{"compound": "IrSc2Sn", "space_group": "P4/mmm, no. 123", "method": "SevenNet-0 (machine-learned potential)", "remark": "without LO-TO splitting", "highest-frequency Γ mode without LO–TO splitting [cm^-1]": 212}
{"compound": "Ca3Zn3BiAs2H3", "space_group": "R3", "method": "PBEsol", "remark": "without LO-TO splitting", "highest-frequency Γ mode without LO–TO splitting [cm^-1]": 1316}
{"compound": "Se4O9", "space_group": "R-3", "system": "-2% biaxial strain in the (0001) plane", "method": "rVV10", "remark": "without LO-TO splitting", "highest-frequency Γ mode without LO–TO splitting [cm^-1]": 706}
{"compound": "MgNaO2Rb", "space_group": "C2/c, no. 15", "method": "AM05", "remark": "without LO-TO splitting", "highest-frequency Γ mode without LO–TO splitting [cm^-1]": 542}
{"compound": "NbSn3S2Se6", "space_group": "P3m1", "system": "on the lattice of NbMo3S2Se6", "method": "r²SCAN+D3(BJ)", "remark": "without LO-TO splitting", "highest-frequency Γ mode without LO–TO splitting [cm^-1]": 384}
{"compound": "Al2Co3W", "space_group": "P4/mmm, no. 123", "system": "+0.75% biaxial strain in the (001) plane", "method": "EAM (force field)", "remark": "doubtful: it relaxed to a cell whose proportions differ from the given one's by over 8%; without LO-TO splitting", "highest-frequency Γ mode without LO–TO splitting [cm^-1]": 292}
{"compound": "Ge2NiRuSr", "space_group": "I-4m2, no. 119", "system": "-3% biaxial strain in the (001) plane", "method": "r2SCAN", "remark": "without LO-TO splitting", "highest-frequency Γ mode without LO–TO splitting [cm^-1]": 303}
{"compound": "ZnSe", "space_group": "P42/mnm", "method": "PBEsol", "remark": "without LO-TO splitting", "highest-frequency Γ mode without LO–TO splitting [cm^-1]": 233, "expt.": "ZnSe (zinc blende, F-43m): highest zone-centre phonon = 205 cm⁻¹ (powder, 300 K, Raman scattering)"}
{"compound": "PdRh3Y4", "space_group": "P4/mmm, no. 123", "method": "HSE06", "remark": "without LO-TO splitting", "highest-frequency Γ mode without LO–TO splitting [cm^-1]": 208}
{"compound": "Mg2SeTe", "space_group": "I-42d, no. 122", "system": "+2.4% biaxial strain in the (001) plane, other dimensions held", "method": "PBEsol", "remark": "without LO-TO splitting", "highest-frequency Γ mode without LO–TO splitting [cm^-1]": 281}
{"compound": "silver copper sulfide", "space_group": "P63/mmc, no. 194", "method": "HSE03", "remark": "without LO-TO splitting", "highest-frequency Γ mode without LO–TO splitting [cm^-1]": 222}
{"compound": "Al3NiTi2", "space_group": "R-3m, no. 166", "system": "on the lattice of Ti2PdAl3", "method": "r2SCAN", "remark": "doubtful: a missing or small moment may come from starting with too little spin, or none; without LO-TO splitting", "highest-frequency Γ mode without LO–TO splitting [cm^-1]": 500}
{"compound": "digallium pentatelluride", "space_group": "I4/m, no. 87", "method": "PET-OMAD-S (machine-learned potential)", "remark": "without LO-TO splitting", "highest-frequency Γ mode without LO–TO splitting [cm^-1]": 223}
{"compound": "Au4Ti", "space_group": "I4/m, no. 87", "system": "+1.5% uniaxial strain along [100]", "method": "MACE-MPA-0 (machine-learned potential)", "remark": "without LO-TO splitting", "highest-frequency Γ mode without LO–TO splitting [cm^-1]": 178}
{"compound": "Al4GaN2P3", "space_group": "I-4m2, no. 119", "system": "-1.2% biaxial strain in the (001) plane", "method": "PBEsol", "remark": "without LO-TO splitting", "highest-frequency Γ mode without LO–TO splitting [cm^-1]": 591}
{"compound": "FrK3Cl4", "space_group": "Cmmm", "method": "rev-vdW-DF2", "remark": "without LO-TO splitting", "highest-frequency Γ mode without LO–TO splitting [cm^-1]": 164}